First-principles data

Al4NPSb2 (Pm), lattice parameters set to Al4NPAs2 values | rSCAN | DOS near E_F (about ±0.2 eV): 0.095 states/eV per atom
MgSc2SeSTe2 (P1) | r²SCAN | hole effective mass m_h* harmonically averaged over directions: 1.552 m_e
Cu2PdSn (P4/mmm) | PET-OMAD-S (machine-learned potential) | bulk modulus: 133 GPa
Ba2SrCaAg (P4/mmm) | PBEsol | volume per atom: 48.5 Å³ per atom
ordered Mg0.6Zn0.4Te (I-4m2) | LDA (remark: doubtful: it includes the strain energy of another functional's geometry) | ΔE_f: -0.63 eV/atom
Fe2CrCSn (P4/mmm) | LDA | DOS near E_F (about ±0.2 eV): 0.793 states/eV per atom | spin polarization P close to the Fermi level: -44.75 % | largest single-site spin moment (m_max): 1.943 μB
Cu3AgSi2Se6 (P1) | PBEsol | hole effective mass m_h* harmonically averaged over directions: 0.652 m_e | modulus of rigidity (Hill average): 25.85 GPa | Hill Young's modulus E_H: 69.11 GPa | ω_max(Γ) of the simulation cell: 431.9 1/cm | mixing enthalpy with respect to Cmc21 Cu2SiSe3 and Cmc21 Ag2SiSe3: 5.240 meV per atom | ν_VRH: 0.337
PNO (P32) | HSE06 | calculated E_g: 7.15 eV
Mg2Y3Sc (P4/mmm), +1.5% uniaxial strain parallel to [100] | HSE06 | calculated E_g: 0.00 eV
TaNbRuN3 (Amm2) | vdW-DF-cx | calculated E_g: 0.00 eV
Li3SeO4F (P-43m) | B3PW91 | calculated direct gap E_g,dir: 6.919 eV
ilmenite-type LiNbO3 (R-3) | r²SCAN | volume per atom: 11.1 Å³ per atom; vs measured: volume 11.26 Å³/atom (diffraction)
MgAu2Ga (P4/mmm) | PBEsol (remark: without LO-TO splitting) | ω_max(Γ): 237 1/cm
m-ZrO2 | LDA | volume per atom: 11.4 Å³ per atom; vs measured: volume 11.73 Å³/atom (298 K, diffraction)
Mg2Zn2S3Se (P3m1), lattice parameters set to Cd2Zn2S3Se values | HSE12 | calculated direct gap E_g,dir: 3.311 eV
ZnTe, -1.2% uniaxial strain parallel to [001] | PET-OMat-S (machine-learned potential) | volume per atom: 29.5 Å³ per atom; vs measured: unstrained ZnTe (F-43m): volume 28.22 Å³/atom (diffraction)